Simulation summary

tetragonal AgLa2 (space group #139) | r2SCAN | cell volume per atom 30.6 A^3/atom
FePd3 (space group R-3m) | r2SCAN | cell volume per atom 14.4 A^3/atom
orthorhombic La2Pt3Si (space group #25) | HSE06 | cell volume per atom 22.3 A^3/atom
orthorhombic Ga4Lu2Mn3Ni (space group #21) | MACE-MPA-0 (machine-learned potential) (remark: not the ground state) | cell volume per atom 17.0 A^3/atom
rhombohedral CaHfO3 (space group #148) | PBEsol | cell volume per atom 13.3 A^3/atom
rhombohedral C2NbTa2 (space group #166) | PBEsol | cell volume per atom 12.6 A^3/atom
cubic BiGa4P3 (space group #215) | PBEsol | cell volume per atom 22.6 A^3/atom
monoclinic Cu4Ga2NiPt5 (space group #12) | r2SCAN | cell volume per atom 13.4 A^3/atom
trigonal Ge2S10Sn3 (space group #164), (0001) biaxial strain, ε = -0.8% | rVV10 | cell volume per atom 22.1 A^3/atom
Zn3ScS4 (space group Cmmm) | r2SCAN+rVV10 | cell volume per atom 16.8 A^3/atom
orthorhombic Al2BaO4 (space group #40), (001) biaxial strain, ε = +1% | AM05 | cell volume per atom 15.1 A^3/atom; vs measured: unstrained Al2BaO4 (P6322): volume = 14.88 Å³/atom (diffraction)
orthorhombic Al2InN3 (space group #44) | r2SCAN | cell volume per atom 11.9 A^3/atom
tetragonal InNi2Sn (space group #123) | LDA | cell volume per atom 14.7 A^3/atom
Sc4TiVPd6 (space group C2/m) | r2SCAN (remark: doubtful) | cell volume per atom 17.1 A^3/atom
orthorhombic InO3Sc (space group #74) | optB88-vdW | cell volume per atom 12.6 A^3/atom
rhombohedral CoNb2Ni3 (space group #166) | HSE06 | cell volume per atom 12.5 A^3/atom
BiSb3S4F4 (space group Pm) | rVV10 | cell volume per atom 19.3 A^3/atom
tetragonal AuIr4PdZn6 (space group #139), uniaxial strain ∥ [001]: -1% | HSEsol | cell volume per atom 13.6 A^3/atom
hexagonal Cu2PdSn2 (space group #187) | PBEsol | cell volume per atom 17.7 A^3/atom
tetragonal AlGaN2 (space group #129), external pressure of 4 GPa | r2SCAN+D3(BJ) | cell volume per atom 8.7 A^3/atom
tetragonal Co2Ge2Y (space group #139), (001) biaxial strain, ε = -1.5% | r2SCAN | cell volume per atom 15.3 A^3/atom
monoclinic AlBiSe (space group #11), uniaxial strain ∥ [010]: -1.2% | r2SCAN+D3(BJ) | cell volume per atom 29.7 A^3/atom
Mo2Ta2C3 (space group C2/m) | PET-OMat-S (machine-learned potential) | cell volume per atom 12.0 A^3/atom
tetragonal CuMgPd2 (space group #123) | PET-OMAD-S (machine-learned potential) (remark: doubtful: it relaxed to a cell whose proportions differ from the given one's by over 8%) | cell volume per atom 14.1 A^3/atom